Calculated properties

ordered Ta$_{2}$Se$_{0.5}$S$_{0.5}$, nanosheet by PW91 (remark: doubtful) => vacuum work function 3.72 eV
Ag, slab model of the (0001) surface, t ≈ 7 Å, outermost Ag atoms replaced with Cu by GGA-PBE (remark: doubtful) => vacuum work function 4.57 eV
PdFe3 (Fm-3m), (110) surface, 6.2 Å film by GGA-PBEsol => vacuum work function 4.84 eV
BaSn (Cmcm), (001) surface, 9.4 Å film by GGA-PBE => vacuum work function 2.98 eV
GaCo, slab model of the (110) surface, t ≈ 12 Å, outermost Ga atoms replaced with Al by DFT-LDA => vacuum work function 5.09 eV
RhIrO$_{4}$ (Cmmm, no. 65), (100) surface, slab thickness = 12.8 Å by GGA-PBE => vacuum work function 6.37 eV
CoNiSi4 (R-3m), (11-20) surface, 5.7 Å film by GGA-PBEsol => vacuum work function 4.94 eV
NiIrSi$_{2}$ (Pmn2$_{1}$, no. 31), (100) surface, slab thickness = 5.2 Å by r²SCAN => vacuum work function 4.89 eV
L12 PtCu$_{3}$, (111) surface, slab thickness = 6.5 Å by GGA-PBE => vacuum work function 5.10 eV
ZnAg$_{3}$ (P6$_{3}$/mmc, no. 194), (0001) surface, slab thickness = 6.9 Å by GGA-PBEsol => vacuum work function 4.59 eV
W$_{3}$Ge$_{2}$Si$_{4}$ (Fmm2, no. 42), (010) surface, slab thickness = 13.8 Å by GGA-PBEsol => vacuum work function 4.41 eV
simple cubic Ge (Pm-3m), (001) surface, 16.3 Å film by RPBE => vacuum work function 4.00 eV; vs expt.: Ge (diamond, Fd-3m): work function 4.7 eV ((001) face, UPS)
ScZr$_{3}$Si$_{4}$ (Imm2, no. 44), (100) surface, slab thickness = 3.8 Å by GGA-PBE => vacuum work function 3.83 eV
ZrTiSi2, (100) film, about 10 Å thick (on the ordered crystal's own axes), with Ta for the outermost Zr by GGA-PBEsol => vacuum work function 4.14 eV
CoCu (C2/m, no. 12), (100) surface, slab thickness = 16.5 Å by GGA-PBE => vacuum work function 4.82 eV
AuSn, slab model of the (10$\bar{1}$0) surface, t ≈ 8 Å, outermost Sn atoms replaced with Pd by GGA-PBEsol => vacuum work function 5.18 eV
fluorite-type PtGa$_{2}$ (Fm$\bar{3}$m, no. 225), (110) surface, slab thickness = 6.3 Å by GGA-PBE => vacuum work function 4.52 eV
ZnIn$_{2}$S$_{4}$, neutral vacant Zn site (VZn) in a sheet, supercell of 28 atoms by PBE+D3 (remark: doubtful) => vacuum work function 6.86 eV
LiAg$_{3}$ (I4/mmm, no. 139), (100) surface, slab thickness = 6.0 Å by GGA-PBEsol => vacuum work function 4.07 eV
LaAuAl$_{3}$ (I4mm, no. 107), (100) surface, slab thickness = 6.5 Å by GGA-PBEsol => vacuum work function 3.97 eV
Sc2ZnAl (Fm-3m), (110) surface, 4.7 Å film by BLYP => vacuum work function 2.48 eV
MgZr$_{2}$TiBi$_{2}$ (Immm, no. 71), (100) surface, slab thickness = 6.3 Å by GGA-PBE => vacuum work function 3.76 eV
ordered PtGe$_{0.5}$Si$_{0.5}$ (Pmc2$_{1}$, no. 26), (010) surface, slab thickness = 18.1 Å by rev-vdW-DF2 => vacuum work function 4.85 eV
LaAg2 (Imma), (110) surface, 4.0 Å film by r²SCAN+SOC => vacuum work function 2.98 eV
ScAg, (110) film, about 10 Å thick, with Zn for the outermost Sc by GGA-PBEsol => vacuum work function 4.18 eV
HfVS$_{4}$ (P2/m, no. 10), nanosheet, 1 monolayer by PBE+D3(BJ) => vacuum work function 5.84 eV
ScNbSi$_{2}$ (Pmn2$_{1}$, no. 31), (100) surface, slab thickness = 7.3 Å by GGA-PBE => vacuum work function 3.83 eV
SnGeH, nanosheet, Br-terminated in place of the outermost H by r²SCAN+rVV10 => vacuum work function 5.97 eV
TiMoSi$_{2}$ (P2$_{1}$/m, no. 11), (110) surface, slab thickness = 9.2 Å by optB88-vdW => vacuum work function 3.67 eV
PtSn$_{4}$ (Ccce, no. 68), (001) surface, slab thickness = 9.6 Å by r²SCAN => vacuum work function 4.39 eV; vs expt.: PtSn4 (orthorhombic PtSn4, Ccce): work function 4.7 eV (film, (010) face, photoemission secondary electron cut-off)
InGaAlSb$_{3}$ (P3m1, no. 156), (11$\bar{2}$0) surface, slab thickness = 6.7 Å by GGA-PBEsol (remark: doubtful) => vacuum work function 4.72 eV
YTe (P6$_{3}$/mmc, no. 194), (11$\bar{2}$0) surface, slab thickness = 6.4 Å by GGA-PBE => vacuum work function 3.03 eV